First-principles data

DFT (r2SCAN) gives tetragonal copper zinc silicon selenide (Cu2ZnSiSe4) in I-42m, #121 a DOS effective mass of electrons mde of 0.13 m_e, a minimum directional electron effective mass of 0.13 m_e, a m*e along the heaviest axis of 0.16 m_e, an energy of the next band above the CBM at the same k-point, relative to the CBM of 1.09 eV, a DOS effective mass md* for holes of 1.43 m_e and a lowest hole effective mass in any crystal direction of 0.71 m_e.
r2SCAN+rVV10 predicts that orthorhombic Br6NaO2W2 in Immm, #71 has a formation enthalpy of -1.3 eV per atom.
DFT (r2SCAN) gives MgRuB4 in Cmmm an atomic volume of 9 Å³/atom.
hybrid DFT (HSE06) gives rhombohedral AgBr2Na in R-3m, #166 a theoretical Eg (direct) of 3.65 eV.
r2SCAN, for the best-conducting or the mean polarisation predicts that tetragonal Ba2O4Pd in I4/mmm, #139 (remark: above a zero of ε1 at 1.24 eV that is too damped to count) has an energy ħω_pl of the lowest plasma resonance (highest-conductivity or mean polarisation) of 2.30 eV.
DFT (r2SCAN) predicts that cubic K2O6ThW in Fm-3m, #225 has a net magnetic moment μ of 0.0 μB/atom.
r2SCAN+rVV10 predicts that Cs3BiBr6 in P42/m has a net magnetic moment μ of 0.0 μB/atom.
r2SCAN+rVV10 gives monoclinic Ge2O5Rb2 in Cc, #9 a formation enthalpy of -1.9 eV per atom.
r2SCAN+rVV10 gives monoclinic NaPS3 in Pm, #6 a calculated density of 2.34 g/cm³, an energy relative to competing phases of 95 meV/atom and a cohesive energy of 3.38 eV per atom.
G0W0@r2SCAN predicts that triclinic AlO13Sn4Ta3 in P1, #1 has a one-shot GW gap Eg to which the spectrum is adjusted of 2.32 eV and a theoretical G₀W₀ quasiparticle band gap of 2.32 eV.
DFT (r2SCAN) predicts that Sc2ZrO5 in P-1 has a clamped-ion dielectric permittivity ε(∞) of 4.54, a min ω_opt(Γ) of 114 1/cm, a maximum phonon frequency ω_max at Γ (with NAC) of 778 1/cm and a mean wavenumber of the polar vibrational modes of 222 1/cm.
DFT (r2SCAN) predicts that rhombohedral Li8O6Pt in R-3, #148 has a DOS effective mass of electrons mde of 7.42 m_e, a minimum directional electron effective mass of 3.12 m_e, a m*e along the heaviest axis of 3.78 m_e, an energy of the next band above the CBM at the same k-point, relative to the CBM of 0.39 eV, a DOS effective mass md* for holes of 6.49 m_e and a lowest hole effective mass in any crystal direction of 2.44 m_e.
r2SCAN+rVV10 gives tetragonal AgBGeSe4 in I-4, #82 a calculated density of 5.25 g/cm³ and a cohesive energy of 3.70 eV per atom.
DFT (r2SCAN) gives tetragonal PbSbTe2 in P4/mmm, #123 a calculated density of 7.33 g/cm³, a cohesive energy of 2.67 eV per atom and a DOS at EF of 0.571 per eV per atom.
r2SCAN+rVV10 predicts that tetragonal LaPdSn3 in I4mm, #107 has a calculated density of 7.88 g/cm³, an energy relative to competing phases of 54 meV/atom, a cohesive energy of 4.49 eV per atom and a DOS at EF of 0.24 per eV per atom.
DFT (r2SCAN) predicts that rhombohedral AsNThZn in R-3m, #166 has an atomic volume of 19 Å³/atom.
r2SCAN+D3 gives orthorhombic BiBrI2 in Pnma, #62 a DOS effective mass md* for holes of 6.02 m_e, a vertical energy spacing from the valence band edge to the next band below of 0.00 eV, a smallest energy separation to the next band among states near the valence band maximum of 0.00 eV and a limited electron density-of-states effective mass of 1.58 m_e.
DFT (r2SCAN) predicts that tetragonal CaH4KPd2 in P4/mmm, #123 has a room-temperature resistivity of 6 μΩ cm.
r2SCAN+rVV10 predicts that KCdSb in P63/mmc has a net magnetic moment μ of 0.0 μB/atom.
DFT (r2SCAN) predicts that AlB2-type magnesium diboride in P6/mmm, #191 has an atomic volume of 10 Å³/atom. As measured, it has a volume of 9.68 Å³/atom (diffraction).
DFT (r2SCAN) predicts that orthorhombic sodium orthovanadate (Na3VO4) in Pmn21, #31 has a largest squared coupling factor of the longitudinal thickness mode of 12.7 %, a d33,max of 22.0 pC/N, a highest longitudinal piezoelectric stress constant of 0.65 C/m2, a maximum e31,f of 0.74 C/m2, a g33,max of 328.5 mV m/N and a maximum energy harvesting figure of merit e31,f²/ε of 10.3 GPa.
r2SCAN+rVV10 gives CsKAsP2 in Fmmm a net magnetic moment μ of 0.0 μB/atom.
r2SCAN+rVV10 gives orthorhombic AlCa3Sb3 in Pnma, #62 a formation enthalpy of -1.0 eV per atom.
optB86b-vdW gives orthorhombic ClSe2Sn2Tl in Pmn21, #31 a theoretical bandgap of 0.6 eV.
hybrid DFT (HSE06) predicts that α-titanium nitride bromide has a theoretical bandgap of 1.6 eV.
PBEsol, for the best-conducting or the mean polarisation predicts that cubic AlPd2Y in Fm-3m, #225 (wavelength: 633, thickness: 10) has an energy ħω_pl of the lowest plasma resonance (highest-conductivity or mean polarisation) of 13.40 eV.
PBEsol, quasi-harmonic to first order predicts that tetragonal BBeNb in I41md, #109 has an orientationally averaged linear TEC α at T = 300 K (GGA-PBEsol) of 5.4 ppm/K, a PBEsol mean coefficient of linear thermal expansion (CLTE) between 300 and 1000 K of 7.1 ppm/K and a mode-averaged Grüneisen parameter at 300 K calculated with the PBEsol functional of 1.40.
DFT (r2SCAN) predicts that LaSi2 in P6/mmm has a theoretical bandgap of 0.0 eV. Measurements on LaSi2 (tetragonal, I41/amd) find a band gap of 0 eV (a metal, no gap).
r2SCAN+rVV10 predicts that cubic MgPtTe in F-43m, #216 has a calculated density of 9.08 g/cm³, a cohesive energy of 4.19 eV per atom and a DOS at EF of 0.135 per eV per atom.
r2SCAN+rVV10 gives TlSe-type GaInTe2 (remark: only rough, in a semimetal) an intermediate-to-maximum principal plasma frequency ratio of 1.
phonons alone in PBEsol, at 300 K gives tetragonal GeSiW in P4/nmm, #129 an electron mean free path at 300 K of 33.7 nm.
r2SCAN+rVV10 gives CInZr2 MAX phase in P63/mmc, #194 a net magnetic moment μ of 0.0 μB/atom.